First-principles data

Cs4HFI2 (Cmmm)
functional: PW91
remark: doubtful: it includes the strain energy of another functional's geometry
energy of mixing from Cs2FI and Cs2HI in the P4/mbm structure: 1.154 meV/atom

PtPdAs4 (P21/c, No. 14)
functional: optB88-vdW
remark: doubtful: it includes the strain energy of another functional's geometry
energy of formation: -0.38 eV per atom

AlGaIn2P4 (R3m, No. 160)
functional: DFT (r2SCAN)
lattice constant a: 4.017 Å
lattice constant c: 39.47 Å

In2CTe (R3m), neutral C vacancy, 28-atom cell
functional: DFT (PBE)
mean outward shift of the defect site's first shell of neighbours: 0.102 Å
largest shift of a host atom: 0.889 Å

MoTiS2Se2 (P3m1, No. 156), neutral Mo-on-Ti antisite defect (MoTi), 24-site supercell, all Δμ = 0 relative to the elemental phases
functional: DFT (r2SCAN)
remark: doubtful: it includes the strain energy of another functional's geometry
defect formation energy: 1.90 eV

rock-salt ZrN (Fm-3m, No. 225), substitutional Hf impurity at the Zr site (HfZr), sublattice concentration 1/16
functional: MACE-MPA-0 (machine-learned potential)
substitution energy: -0.19 eV

Sb4Ga2Se6Te3 (Cm, No. 8)
functional: PBE+D3(BJ)
mean spacing of the layers: 9.449 Å

greenockite (CdS), (10-10) surface plane, slab thickness = 14.3 Å
functional: hybrid DFT (HSE06)
calculated band gap: 2.41 eV
experiment: bulk CdS (wurtzite, P63mc): band gap 2.42 eV (at Γ)

TiZr3HfN5 (Imm2, No. 44)
functional: DFT (PBEsol)
density of states within about 0.4 eV of the Fermi level: 0.353 states/eV per atom
energy of mixing from HfZr4N5 and HfTi4N5 in the Immm structure: 23.78 meV/atom

NbSnS3Se (Cm), Sb substituting for S (site 5 of 6), 1 in 18
functional: rVV10
density of states within about 0.4 eV of the Fermi level: 0.279 states/eV per atom

Heusler Pd2LiGe (110) surface (Fm-3m, No. 225), slab thickness = 8.5 Å
functional: DFT (r2SCAN)
density of states within about 0.2 eV of the Fermi level: 0.370 states/eV per atom

LaYSi (I4/mmm), (100) surface, 8.9 Å film
functional: DFT (PBEsol)
work function: 2.79 eV

AlGaN2 (Pmn21, No. 31)
functional: DFT (PBEsol)
lattice constant a: 3.146 Å
lattice constant b: 5.447 Å
lattice constant c: 5.093 Å
density: 4.745 g/cm³
mean distance to the nearest neighbour: 1.902 Å
shortest distance between two atoms: 1.886 Å

Pt2GeSi, film, in (001) orientation,, around 7 Å in thickness, indices relative to the ordered structure's axes, outermost Ge exchanged for Sn
functional: DFT (PBEsol)
calculated band gap: 0.00 eV

rutile CrO2 (001) surface (P42/mnm, No. 136), slab thickness = 7.3 Å
functional: DFT (PBE)
electron affinity: 6.38 eV

CrOBr (Pmmn, No. 59)
functional: DFT (LDA)
largest spin moment on one atom: 3.078 μB

AlGa2As3 (P21, No. 4), neutral missing Ga atom (VGa) (site 1 of 2), supercell of 24 atoms
functional: DFT (PBEsol)
calculated widest gap near the Fermi level: 0.645 eV
calculated gap between filled and empty levels: 0.000 eV

SnMg2S3 (10-10) surface (P-3m1, No. 164), slab thickness = 13.1 Å
functional: WC
ionization potential: 4.17 eV

TaSiC2 (P3m1), P substituting for C (next to 4 Ta), 1 in 16
functional: PET-MAD-S 1.6 (machine-learned potential)
substitution energy: 1.38 eV

Ti3WSi3Ge (Pm, No. 6), neutral missing Si atom (VSi) (next to 4 Ge, 2 Si, 4 Ti and 2 W), supercell of 32 atoms
functional: DFT (r2SCAN)
density of states within about 0.4 eV of the Fermi level: 0.635 states/eV per atom

Zn2CdMgO4 (P3m1, No. 156)
functional: MACE-MPA-0 (machine-learned potential)
elastic constant C44: 25.12 GPa

In (110) surface (I4/mmm, No. 139), slab thickness = 14.6 Å
functional: DFT (r2SCAN)
calculated band gap: 0.00 eV
experiment: bulk In (I4/mmm): band gap 0 eV (a metal, no gap)

graphite (C) (P63/mmc, No. 194), 2D slab, 1 ML
functional: DFT (r2SCAN)
work function: 4.30 eV
experiment: C (graphene, P63/mmc): work function 4.6 eV (monolayer)

half-Heusler SnAuY (110) surface (F-43m, No. 216), slab thickness = 11.7 Å
functional: PW91
remark: doubtful: it includes the strain energy of another functional's geometry
surface energy: 1.20 J/m²